DFT results

When tetragonal HfPd (space group P4/nmm, No. 129) is calculated with HSE06 hybrid DFT, the bulk modulus is 143 GPa. We ran PET-OMat-S (machine-learned potential) on HfIr5Cd4 (space group P4/mmm) (remark: without LO-TO splitting) and found that its highest phonon wavenumber at q = 0 (without LO–TO splitting) is 175 cm-1. We ran PBE0@PBE on In2GaAlO6 (space group Cm) and found that its theoretical min. direct gap is 4.235 eV. We ran HSE06 hybrid DFT on monoclinic Cl2H4K3Rb3 (space group C2, No. 5) and found that its theoretical Eg is 4.59 eV. When hexagonal AlGaIr2Zr2 (space group P-6m2, No. 187) is calculated with HSE06 hybrid DFT (remark: doubtful: it includes the strain energy of another functional's geometry), the formation energy per atom is -0.92 eV atom⁻¹. We ran HSE06 hybrid DFT on tetragonal Cd2MgTe4Zn (space group P-42m, No. 111) and found that its theoretical Eg is 2.00 eV. We ran MACE-MPA-0+D3(BJ) (machine-learned potential) on tetragonal KLaO6SnZr (space group I-4, No. 82) and found that its mean atomic volume is 13.7 A^3/atom. We ran MACE-MPA-0 (machine-learned potential) on TiPd2In (space group P4/mmm) and found that its mean atomic volume is 17.2 A^3/atom. When MnSe (space group P63mc) is calculated with CHGNet 0.3.0 (machine-learned potential) (remark: not the ground state), the mean atomic volume is 26.4 A^3/atom. In the lab, it shows a volume of 24.70 Å³/atom (diffraction). When Bi-IV (uniaxial [001] strain of +1.5%) is calculated with r2SCAN meta-GGA, the electronic density of states near the Fermi level (within about 0.2 eV) is 0.539 states/eV per atom. We ran r²SCAN+D3(BJ) on rhombohedral HfS6SnTi (space group R-3, No. 148) (uniaxial [11-20] strain of +1.5%) and found that its strain energy Es is 1.667 meV per atom and its uniaxial stress σ (positive in tension) is 1.730 GPa. When monoclinic Cl4H2Si2 (space group P2_1/c, No. 14) (under uniaxial strain of +1.5% in the [001] direction, other dimensions fixed) is calculated with rVV10, the theoretical min. direct gap is 4.427 eV. We ran MS1 on rhombohedral CoRhSnTi (space group R3m, No. 160) (remark: doubtful: it includes the strain energy of another functional's geometry) and found that its formation energy per atom is -0.73 eV atom⁻¹. When ZnWO4 (space group P2/c) (-1% uniaxial strain along [001]) is calculated with DFT (PBEsol), the mean atomic volume is 10.9 A^3/atom. In experiments on unstrained ZnWO4 (P2/c), the volume is 11.03 Å³/atom (diffraction). When WAlSe4 (space group Cmmm) is calculated with PET-MAD-S 1.6 (machine-learned potential), the mean atomic volume is 22.3 A^3/atom. When tetragonal CrCu5P (space group P4/mmm, No. 123) is calculated with OFR2 (remark: not the ground state), the theoretical Eg is 0.00 eV.